Calculated properties

crystal & symmetry & system & method & remark & result & measured \\
\hline
ordered Hf0.5Zr0.5O2 & P-4m2 & ε_biax = -2.25% in the (001) plane & PET-MAD-S 1.6 (machine-learned potential) & - & mean atomic volume 10.8 Å³ per atom & - \\
Ba2Mn2Sb3Bi & I4mm & ε_biax = +3% in the (001) plane & PBE & - & highest spin moment of any atom 3.867 μB; strain energy E_s 11.55 meV atom⁻¹; average in-plane normal stress (+ tensile, − compressive) 1.913 GPa & - \\
ordered Mg0.5Hg0.5I2 & P-4m2 & - & PBE+D3 & - & calculated electronic band gap 1.96 eV & - \\
Sb2WO6 & Aea2 & ε_biax = +3% in the (010) plane & MACE-MPA-0 (machine-learned potential) & doubtful: it relaxed to a cell whose proportions differ from the given one's by over 8% & strain energy E_s 8.404 meV atom⁻¹; average in-plane normal stress (+ tensile, − compressive) 2.668 GPa & - \\
KAuSeO6 & P312 & - & PBEsol+D3 & - & calculated electronic band gap 1.49 eV & - \\
CuBiO2 & Pnma & - & PBEsol & - & hole effective mass (harmonic mean over directions) 2.224 m₀ & - \\
FeB-type TiSi & Pnma & - & RPBE & doubtful: the average over energy may be far from the value at the Fermi level itself, and can even change the other way & DOS within ~0.4 eV of E_F 0.437 states/eV per atom & - \\
Ge7Sn5 & R3 & - & PET-OMat-S (machine-learned potential) & - & mean atomic volume 29.0 Å³ per atom & - \\
NbW2Mo3 & C2/m & ε_biax = -1.6% in the (010) plane & r²SCAN & - & mean atomic volume 15.8 Å³ per atom & - \\
Cd2HgSTe2 & Imm2 & -1.6% uniaxial strain parallel to [001] & r²SCAN & - & distance from Te to its farthest first-shell neighbor 2.820 Å; average transverse strain 0.649 % & - \\
MnFe2Co4Ni5 & Pmmm & - & r²SCAN & doubtful: it includes the strain energy of another functional's geometry & formation energy -0.07 eV atom⁻¹ & - \\
MgGeBr6 & - & sheet & HSE06@PBE & - & calculated electronic band gap 2.73 eV & - \\
BaSrVO4 & Pna21 & - & PBE+U & - & unit-cell edge length a 7.345 Å; b lattice parameter 10.37 Å; c 6.000 Å & - \\
TbFe3Si2 & P6/mmm & - & PBE & - & unit-cell edge length a 5.146 Å; c 3.716 Å & - \\
Ag4Cu3Al & Pmm2 & ε_biax = +2% in the (100) plane & EAM (force field) & - & mean atomic volume 15.7 Å³ per atom & - \\
α-cristobalite germania & P41212 & +0.5% uniaxial strain parallel to [110] & PBE0@PBE & - & calculated smallest direct gap 6.074 eV & unstrained GeO2 (rutile, P42/mnm): band gap = 4.68 eV (10 K, optical absorption) \\